Crystal	Space group	Case	Theory	Remark	Result	measured
Zr5Mo	C2/m	+2.4% biaxial strain parallel to (001), zero out-of-plane strain	r2SCAN	without LO-TO splitting	ω_max(Γ) 185 1/cm	-
ScAlCO	P63mc	+1.6% uniaxial strain parallel to [1-100]	LDA	-	calculated direct band gap 2.105 eV	-
Ti2CoPtNi2Zn2	C222	-	HSE06	-	calculated bandgap energy 0.00 eV	-
CoInSi	P21/m	under biaxial strain of +2% in the (010) plane	HSE06	-	average volume per atom 15.5 Å^3/atom	-
CsKMgSe2	I-4m2	-	optB88-vdW	-	ΔE_f -1.10 eV per atom	-
ordered Cd0.75Zn0.25S0.75Te0.25	P3m1	under biaxial strain of +3% in the (0001) plane	PET-OMat-S (machine-learned potential)	-	ΔE vs. the undeformed cell 10.37 meV per atom; average of the two in-plane principal stresses (tension taken as positive) 2.034 GPa	-
Mn2PtGe	P4/mmm	-3.6% uniaxial strain parallel to [100]	optB86b-vdW+SOC	-	calculated bandgap energy 0.00 eV	-
Pd5AuAg2	P2/m	-	HISS	without LO-TO splitting	ω_max(Γ) 202 1/cm	-
BaSrCu2S2F2	P4mm	-	r2SCAN	-	ΔE_f -2.30 eV per atom	-
ordered Cs0.5Rb1.5S	P-4m2	-	HSE06	-	calculated direct band gap 2.884 eV	-
V2RhC	P63/mmc	-	MACE-MPA-0 (machine-learned potential)	-	ΔE_f -0.53 eV per atom	-
HgTe	F-43m	at 4 GPa	r2SCAN	without LO-TO splitting	ω_max(Γ) 122 1/cm	HgTe (zinc blende, F-43m): highest zone-centre phonon = 116 cm⁻¹ (film, 1.5 K, resonant Raman scattering)